First-principles data

* trigonal NbReSTe3 (P3m1, no. 156): DFT (LDA) density of states N(E) averaged over approximately EF ± 0.2 eV 0.986 states/eV per atom
* hexagonal CaAuBi (P63/mmc, no. 194): WC average volume per atom 27 Å³/atom [expt.: CaAuBi (F-43m): volume 26.80 Å³/atom (diffraction)]
* orthorhombic PtPd3Ni2Si3 (Amm2, no. 38): revTPSS (remark: doubtful: it includes the strain energy of another functional's geometry) formation energy -0.7 eV atom⁻¹
* Pd4Au5 (C2/m): SCAN formation energy -0.1 eV atom⁻¹
* P4SeO7 (P-1), at 6 GPa: rev-vdW-DF2 maximum distance from O to its first-shell neighbors 1.723 Å, volume strain εV -19.02 %
* trigonal CaZrN2O8 (P-3, no. 147): mBJ (remark: doubtful) CBM effective mass 4.24 mₑ
* hexagonal PtNi3SiGe (P-6m2, no. 187): DFT-PBEsol (remark: doubtful: two programs disagree under PBEsol) absorption index k at 589 nm 2.662, absorption index k at 193 nm 2.204
* monoclinic InAl2As2Sb (Cm, no. 8): AM05 average volume per atom 27 Å³/atom
* rhombohedral PbAl2ZrO6 (R32, no. 155): SevenNet-l3i5+D3(BJ) (machine-learned potential) (remark: without LO-TO splitting) highest Γ-point phonon frequency 762 1/cm
* orthorhombic Ag3In2 (Fddd, no. 70): DFT-r2SCAN formation energy 0.0 eV atom⁻¹
* Y2C electride (R-3m), -0.75% biaxial strain in the (10-10) plane: SCAN density of states N(E) averaged over approximately EF ± 0.2 eV 0.769 states/eV per atom, average Fermi velocity 2.241 10⁵ m/s
* Mg3S2Te (P63mc): MGGAC hole conductivity effective mass (directional harmonic mean) 0.576 mₑ
* SnH3Cl (Cmc21), at 1 GPa: DD-RSH-CAM calculated minimum direct band gap 7.105 eV
* YPtAlGe (Cmcm), on the lattice of LaPtAlGe: DFT-PBEsol density of states N(E) averaged over approximately EF ± 0.2 eV 0.599 states/eV per atom
* orthorhombic Co3Fe2Ni2 (Imm2, no. 44), at p = 15 GPa: DFT-r2SCAN density of states N(E) averaged over approximately EF ± 0.2 eV 0.873 states/eV per atom, spin polarization ratio near the Fermi energy -71.03 %, largest on-site spin moment 2.696 Bohr magnetons
* tetragonal MnCo4Ge6 (I-42m, no. 121): DFT-PBEsol elastic modulus C13 98.46 GPa, elastic modulus C33 259.3 GPa, elastic modulus C44 84.03 GPa, largest on-site spin moment 3.974 Bohr magnetons, Poisson's ratio from the Hill-averaged bulk and shear moduli 0.284, longitudinal acoustic velocity (polycrystalline average) 5.681 km/s